strontium dialuminate (SrAl4O7) (C2/c) by r²SCAN0 → V/N 12.9 Å³ per atom; vs experiment: volume 13.03 Å³/atom (diffraction)
SrPd6Sn4 (P-6m2) by r²SCAN+rVV10 → V/N 19.4 Å³ per atom
GeAs4Se7 (P-3m1) by rev-vdW-DF2 → V/N 23.0 Å³ per atom
AgZnGaSe3 (Cm) by r²SCAN+rVV10 → E_f -0.60 eV atom⁻¹
ZnCN2 (I-42d) by Boltzmann equation in r²SCAN → off-diagonal share of the lattice thermal conductivity at room temperature from r2SCAN Boltzmann transport 7.16 %, lattice thermal conductivity anisotropy ratio κ_max/κ_min at room temperature (BTE, r2SCAN) 1.21, lattice thermal conductivity along the least conductive direction at room temperature (BTE, r2SCAN) 6.07 W/m-K, mean ratio of phonon line width to phonon frequency at room temperature (DFT-BTE, r2SCAN) 2.34 %, r2SCAN direction-averaged lattice thermal conductivity κ_L at room temperature 6.51 W/m-K
LiCu2Si (111) (Fm-3m) by r2SCAN → E_vac − E_F 3.20 eV
hcp palladium by r2SCAN → maximum magnetic moment on an individual atom 0.44 Bohr magnetons, volume magnetization μ_0M 0.33 T, absolute DOS spin polarization at E_F 82 %, energy by which FM order is favored over the best competing order 15 meV per magnetic atom
Ti4GaC2 (Cmcm) by r2SCAN → E_f -0.81 eV atom⁻¹
scheelite thorium germanate by r²SCAN+rVV10 → V/N 12.7 Å³ per atom; vs experiment: ThGeO4 (I41/amd): volume 14.24 Å³/atom (diffraction)
In2SiO5 (C2/c) by HSE06 → calculated E_g^dir 3.55 eV, ρ 5.62 g/cm3, energy above the convex hull of competing phases 16 meV atom⁻¹
cesium bismuth molybdate (CsBiMo2O8) (Pccm) by r2SCAN → ρ 5.44 g/cm3, energy above the convex hull of competing phases -17 meV atom⁻¹, atomisation energy per atom 5.14 eV atom⁻¹
RbBS2 (R-3c) by r2SCAN → E_f -1.02 eV atom⁻¹
CsHgBr3 (P3121) by r²SCAN+rVV10 → calculated bandgap energy 1.55 eV; vs experiment: CsHgBr3 (trigonal noncentrosymmetric, P32): band gap 3.0 eV (powder, UV-vis diffuse reflectance)
Pd7Se4 (P21212) by r²SCAN+rVV10 → K_0 128 GPa
NiRhGe4 (100) (P4/mmm), NM calculation by r2SCAN → E_vac − E_F 4.72 eV
gamma-gallium (100) by r2SCAN → surface energy γ 0.67 J/m^2; vs experiment: Ga (Cmce): mean surface energy 0.767 J/m² (283 to 293 K)